Within GFN1-xTB (tight binding), Al3Ga4PAs6 (R3m) (uniaxial strain ε = +3% along [0001]) is found to have a volume of 23.2 Å³ per atom.
MgLaPt2Zn2 (P-3m1) was studied in r2SCAN meta-GGA, where its volume equals 19.2 Å³ per atom.
Within DFT (PBEsol), NiMg2O3 (Immm) (uniaxial strain ε = -0.5% along [100]) is found to have a volume of 9.1 Å³ per atom.
ordered ScSi0.5Ge0.5Te3 (R3) was studied in MACE-MPA-0+D3(BJ) (machine-learned potential), where its volume equals 28.7 Å³ per atom.
Within DFT (PBEsol), L12 Pt3Ti (P = 12 GPa) is found to have a volume of 14.2 Å³ per atom. In experiments on Pt3Ti (Pm-3m) at ambient pressure, the volume is 14.80 Å³/atom (diffraction).
Within rev-vdW-DF2, ZrTaCGe (P-6m2) is found to have a volume of 15.2 Å³ per atom.
Within HSE06 hybrid DFT, Ga4N2AsSb (Pmm2) is found to have a volume of 18.4 Å³ per atom.
InAlRaBr6 (R3) was studied in rVV10, where its volume equals 37.4 Å³ per atom.
RbNbTe2 (P-6m2) was studied in PET-OMat-S (machine-learned potential), where its volume equals 30.2 Å³ per atom.
Ta2SiB (P63/mmc) was studied in HSE06 hybrid DFT, where its volume equals 14.2 Å³ per atom.
Within r2SCAN meta-GGA, Ru2ZrSc (Fm-3m) is found to have a volume of 16.7 Å³ per atom.
Within PET-OMat-S (machine-learned potential), ZrS (P4/nmm) ((110) biaxial strain, ε = -1.6%) is found to have a volume of 17.6 Å³ per atom. Experiment gives unstrained ZrS (P4/nmm) a volume of 19.88 Å³/atom (diffraction).
BaNiO2 (Cmcm) was studied in rigid-ion Morse (force field) (remark: doubtful: it relaxed to a cell whose proportions differ from the given one's by over 8%), where its volume equals 17.2 Å³ per atom. When it is measured, the volume is 15.66 Å³/atom (diffraction).
LiCsSe (P-6m2) was studied in DFT (PBEsol), where its volume equals 29.8 Å³ per atom.
In4NPAs2 (Amm2) was studied in DFT (PBEsol), where its volume equals 23.9 Å³ per atom.
Within HSE06 hybrid DFT, Nb2O5 (Ama2) is found to have a volume of 22.6 Å³ per atom. Measurements on Nb2O5 (C2/c) find a volume of 11.91 Å³/atom (diffraction).